Computed values

formula	space group	case	theory	remark	result	measured
hafnium zirconium nitride (Hf5Zr2N7)	C2/m, no. 12	+1% biaxial strain in the (010) plane	DFT (PBE)	-	cell length a 14.19 Å; cell length b 3.201 Å; lattice parameter c 7.977 Å; theoretical density 11.59 g/cc; mean nearest-neighbour distance 2.271 Å; minimum first-shell distance around Hf 2.251 Å	-
hafnium zirconium nitride (HfZr2N3)	P-3m1, no. 164	-	optB88-vdW	-	N(E) within ~0.2 eV of EF 0.301 states/eV per atom	-
CsH2PO4 (caesium dihydrogen phosphate)	P2_1, no. 4	-2.4% biaxial strain in the (001) plane, other dimensions held	HSE06 hybrid DFT	-	calculated minimum direct band gap 7.470 eV	-
GeSi3	R3m, no. 160	-3% biaxial strain in the (0001) plane	DFT (PBE)	-	perpendicular strain ε⊥ along the (0001) normal 1.284 %	-
intermetallic Al2Cu	P-3m1, no. 164	-	DFT (PBEsol)	-	N(E) within ~0.2 eV of EF 0.244 states/eV per atom; average Fermi velocity 10.07 10⁵ m/s	-
anti-CdCl2-type dicesium oxide	R-3m, no. 166	at 6 GPa	HSE06@PBE	-	calculated band gap Eg 3.4 eV	Cs2O (R-3m) at ambient pressure: band gap = 2.0 eV (approximate)
delta′-niobium(III) nitride	P6_3/mmc, no. 194	-	DFT (PBEsol)	without LO-TO splitting	top zone-centre optical mode 661 cm^-1	-
PTeBiSe2	-	sheet	DFT (PBE)	-	mean nearest-neighbour distance 2.613 Å; thickness between the outermost atoms 5.718 Å; cell length a 3.969 Å; cell length b 10.36 Å; mean radius of the first coordination shell around the bismuth site 2.956 Å	-
HfSnSi2O8	P2	+2% biaxial strain in the (010) plane	DFT (PBE)	doubtful	orientationally averaged effective hole mass (harmonic average) 3.369 m_0	-
pyrite-type germanium(IV) oxide	-	-	MACE-MPA-0 (machine-learned potential)	-	energy difference ΔE vs. the rutile-type polymorph 220.5 meV/atom	-
delafossite copper scandium oxide	R-3m, no. 166	-	HSE03+SOC	-	calculated band gap Eg 3.4 eV	optical gap = 3.88 eV (3-layer polytype, powder, UV-vis absorption spectra)
quartz-type aluminum orthoarsenate	-	-	DFT (PBEsol)	-	effective mass of electrons 0.50 m_0	-
Nb8Al2C3N3	P-3m1	+2.25% uniaxial strain along [0001]	DFT (PBE)	-	cell length a 3.102 Å; lattice parameter c 24.92 Å; theoretical density 7.002 g/cc; mean nearest-neighbour distance 2.277 Å; minimum first-shell distance around Nb 2.146 Å; longest Nb bond length in the first coordination shell 2.275 Å	-
Re3N2S3	P-62m, no. 189	-	DFT (PBE)	doubtful: it includes the strain energy of another functional's geometry	formation energy per atom 0.8 eV atom⁻¹	-
B2 RuAl	Pm-3m	-	MACE-MPA-0 (machine-learned potential)	-	compression modulus 190 GPa	bulk modulus = 208 GPa (polycrystal, experimental column of Table 8)
SnSiO4	Cmmm, no. 65	-	DFT-LDA	-	formation energy per atom -2.5 eV atom⁻¹	-
intermetallic Mn3Fe3Ga2	C2/m, no. 12	-	PET-OMat-S (machine-learned potential)	without LO-TO splitting	top zone-centre optical mode 275 cm^-1	-
cesium lead tin chloride (Cs2PbSnCl6)	P4/mmm, no. 123	-	PET-OMAD-S (machine-learned potential)	-	formation energy per atom -1.5 eV atom⁻¹	-
sodium chromium selenide (NaCrSe2)	R-3m, no. 166	-	PW91	-	maximum atom-resolved spin moment 3.286 μ_B	ordered moment = 2.3 μB (for Cr, neutron diffraction)
B20 nickel monosilicide	P2_13, no. 198	-	DFT (PBE)	-	volume 12 Å³/atom	NiSi (Pnma): volume = 12.09 Å³/atom (diffraction)
CdIn4As4S	R3m, no. 160	on the lattice of Y4CdAs4S	r2SCAN+rVV10	-	calculated band gap Eg 0.0 eV	-
intermetallic RuIr2Co	C2/m, no. 12	+0.8% biaxial strain in the (001) plane	DFT (PBE)	-	volume 14 Å³/atom	-
intermetallic CuAl7	C2/m, no. 12	at 1.5 GPa	MACE-MPA-0 (machine-learned potential)	-	volume 15 Å³/atom	-
In2O3 (diindium trioxide)	P3_121, no. 152	+1% biaxial strain in the (11-20) plane	r2SCAN meta-GGA	-	volume 12 Å³/atom	unstrained In2O3 (R-3c): volume = 12.61 Å³/atom (diffraction)
intermetallic ZrCoBi	F-43m, no. 216	-	r2SCAN meta-GGA	without LO-TO splitting	top zone-centre optical mode 218 cm^-1	-
BaSnF6 (barium hexafluorostannate)	P2/m, no. 10	-	PET-MAD-S 1.6 (machine-learned potential)	-	formation energy per atom -3.0 eV atom⁻¹	-
VCo2NiSi2	P21/m	-	DFT (PBEsol)	-	cell length a 5.530 Å; cell length b 3.544 Å; lattice parameter c 6.873 Å; theoretical density 6.995 g/cc; mean nearest-neighbour distance 2.288 Å; β (conventional cell) 90.20 deg	-
cadmium zinc sulfide (CdZnS2)	P3m1, no. 156	-	DFT (PBE)	-	formation energy per atom -0.7 eV atom⁻¹	-
lanthanum iridium silicide (LaIrSi3)	I4mm, no. 107	-0.75% biaxial strain in the (110) plane	r2SCAN meta-GGA	-	lowest zone-center optical phonon frequency (negative if imaginary) 114.7 cm^-1	-
intermetallic NiFe	P4mm, no. 99	started as P4mm	MS2	-	net magnetization 1.7 Bohr magnetons per atom	Fe0.5Ni0.5 (alloy, Fm-3m): saturation moment per atom = 1.65 μB (magnetisation)
4H-carborundum	-	at 6 GPa	AM05	-	average ε∞ 7.129	SiC (4-layer polytype, P63mc) at ambient pressure: electronic permittivity = 6.78 (along c, fit to measured refractive indices)
Ta10Ge3Si3	Fmm2, no. 42	-	PET-OMat-S (machine-learned potential)	-	lowest zone-center optical phonon frequency (negative if imaginary) 75.51 cm^-1	-